| compound | space group | case | method | calculated VBM–CBM gap [eV] | expt. |
|---|---|---|---|---|---|
| ordered Mg0.5Zn0.5O | P6_3mc, #186 | at 9 GPa | DFT-HSE06 | 3.61 | Mg0.5Zn0.5O (alloy, P63mc): band gap 4.5 eV (film) |
| Nowotny–Juza lithium zinc nitride | - | +1% uniaxial strain along [111], other dimensions held | SCAN | 0.97 | unstrained LiZnN (F-43m): band gap 1.91 eV (at an unstated temperature) |
| Pb4CGe3 | P-4m2, #115 | +1.5% biaxial strain in the (001) plane | vdW-DF3-opt2 | 0.00 | - |
| LaGaO3 | P63/mmc | - | DFT-HSE06 | 4.31 | LaGaO3 (Pnma): band gap 4.4 eV |